Calculations on PbGa$_9$ [#5] with PET-OMAD-S (machine-learned potential) yield an atomic volume of 19.4 Å³ per atom.

With DFT-LDA, we obtain for LiCuH2 [I-42d] (remark: doubtful: it includes the strain energy of another functional's geometry) an E$_{form}$ of -0.29 eV/atom.

Calculations on Cs$_2$ZnSeSO$_6$ [#160] with MACE-MPA-0 (machine-learned potential) yield an atomic volume of 18.3 Å³ per atom.

Calculations on CdAlTlTe$_4$ [#82] with SevenNet-l3i5 (machine-learned potential) yield a bulk modulus B$_0$ of 23 GPa.

Calculations on Mg$_7$Ti [#225] with GGA-PBE yield an elastic stiffness constant C$_{44}$ of 39.69 GPa, a largest local magnetic moment (spin contribution) of 1.101 μ_B, a Poisson's ratio from the Hill-averaged bulk and shear moduli of 0.272, an aggregate compressional wave velocity V$_P$ of 5.926 km s⁻¹, a shear sound speed (polycrystalline) of 3.318 km s⁻¹ and a Debye temperature from elastic constants of 393.1 K.

Calculations on cubic ZnS (+1.5% [001]/[110] shear strain) with GGA-PBEsol yield a static dielectric constant ε$_0$ of 9.0. Measurements on unstrained ZnS (sphalerite, F-43m) find a static permittivity of 7.9 (above 1 MHz).

With r²SCAN, we obtain for Lu$_2$Ge$_2$O$_5$ [#164] (external pressure of 2 GPa) an electron band mass of 0.40 mₑ.

Calculations on InGa4Al3N8 [Cm] (+2% uniaxial strain along [001]) with r²SCAN yield an electron band mass of 0.21 mₑ.

With WC, we obtain for Rh$_2$ZnGe$_3$ [#42] (at the lattice parameters of Rh$_2$CdGe$_3$) an electronic DOS in a window of about ±0.2 eV centered on the Fermi energy of 0.475 states/eV per atom.

With DFT-LDA, we obtain for NaNbSe$_2$ [#194] ((0001) biaxial strain, ε = -2.4%) a hole conductivity effective mass (directional harmonic mean) of 0.615 mₑ.

Calculations on PtPdGeSi [Cm] with PET-OMAD-S (machine-learned potential) yield a bulk modulus B$_0$ of 160 GPa.

Calculations on PbCuO2 [P4/nmm] with rev-vdW-DF2 yield an electronic DOS in a window of about ±0.2 eV centered on the Fermi energy of 0.258 states/eV per atom.

With HSE, we obtain for a 2D sheet of VSe$_2$ an ionization energy of 6.22 eV.

Calculations on InBN2 [R32] (at 8 GPa) with rev-vdW-DF2 yield a calculated bandgap energy of 0.00 eV.

Calculations on MoP [#194] with vdW-DF2 yield an electronic DOS in a window of about ±0.2 eV centered on the Fermi energy of 0.429 states/eV per atom and an average Fermi velocity of 5.947 10⁵ m/s.

With BLYP, we obtain for alpha-Li$_3$N an atomic volume of 11.2 Å³ per atom. In the lab, it shows a volume of 11.36 Å³/atom (diffraction).